Q: What does r2SCAN+rVV10 give for RbTlCuBr6 (rubidium thallium copper bromide) (P1)?
A: The volume per atom is 33.0 A^3/atom.

Task: estimate the r2SCAN meta-GGA result for Cu5Sn2S7 (copper tin sulfide) (Cc).
Answer: volume per atom 19.5 A^3/atom
Experiment gives Cu5Sn2S7 (C2) a volume of 19.59 Å³/atom (293 K, diffraction).

Task: estimate the r2SCAN meta-GGA result for intermetallic YRu2Al10 (Cmcm).
Answer: volume per atom 16.1 A^3/atom

Task: estimate the r2SCAN meta-GGA result for TiPtSi (P21/m).
Answer: volume per atom 14.8 A^3/atom

Task: estimate the r2SCAN+rVV10 result for Fr4HgSb2 (francium mercury antimonide) (R-3m).
Answer: volume per atom 55.4 A^3/atom

Q: What does r2SCAN meta-GGA give for Hf2CAs (P63/mmc)?
A: The volume per atom is 15.8 A^3/atom.

Q: What does r2SCAN+U give for In2Cr2F7 (Cmmm)?
A: The volume per atom is 14.0 A^3/atom.

Task: estimate the r2SCAN+U result for Ba5Nd8Mn4O21 (barium neodymium manganese oxide) (I4/m).
Answer: volume per atom 15.8 A^3/atom
As measured, it has a volume of 15.57 Å³/atom (diffraction).

Task: estimate the r2SCAN+rVV10 result for Cs6K3AlSb4 (cesium potassium aluminum antimonide) (P6_3/mmc).
Answer: volume per atom 42.5 A^3/atom
Measurements on it find a volume of 43.50 Å³/atom (diffraction).

Q: What does r2SCAN meta-GGA give for intermetallic Ca2IrCuAl4 (Amm2)?
A: The volume per atom is 19.5 A^3/atom.

Task: estimate the r2SCAN+rVV10 result for RbTl2ScBr6 (rubidium thallium scandium bromide) (R-3).
Answer: volume per atom 35.7 A^3/atom

Q: What does r2SCAN meta-GGA give for Na2HfS3 (C2/m)?
A: The volume per atom is 20.7 A^3/atom.

Q: What does r2SCAN meta-GGA give for intermetallic TaRhZn2 (P4mm)?
A: The volume per atom is 14.8 A^3/atom.

Task: estimate the r2SCAN+rVV10 result for GeICl (Pnma).
Answer: volume per atom 30.2 A^3/atom

Q: What does r2SCAN meta-GGA give for intermetallic SrCa4Zn5 (P4/mmm)?
A: The volume per atom is 25.3 A^3/atom.

Task: estimate the r2SCAN meta-GGA result for Ni2Mn4GeSi (P-4m2).
Answer: volume per atom 12.5 A^3/atom

Q: What does r2SCAN meta-GGA give for MnSi3P3 (P2_1)?
A: The volume per atom is 16.4 A^3/atom.

Task: estimate the r2SCAN meta-GGA result for La2ZnGa (P4/mmm).
Answer: volume per atom 26.7 A^3/atom

Task: estimate the r2SCAN meta-GGA result for MgRu2Si2 (I4/mmm).
Answer: volume per atom 15.7 A^3/atom

Q: What does r2SCAN+rVV10 give for RbNaAl2Br8 (rubidium sodium aluminum bromide) (R-3)?
A: The volume per atom is 31.5 A^3/atom.

Task: estimate the r2SCAN+U result for Ba2SrCu3O6 (P4/mmm).
Answer: volume per atom 15.4 A^3/atom

Q: What does r2SCAN meta-GGA give for intermetallic Sr3Zn2Al4 (P-6m2)?
A: The volume per atom is 26.4 A^3/atom.

Q: What does r2SCAN meta-GGA give for GdCoGe (gadolinium cobalt germanide) (Pnma)?
A: The volume per atom is 18.3 A^3/atom.

Q: What does r2SCAN meta-GGA give for Li2HgRhF8 (lithium mercury rhodium fluoride) (Cmmm)?
A: The volume per atom is 12.4 A^3/atom.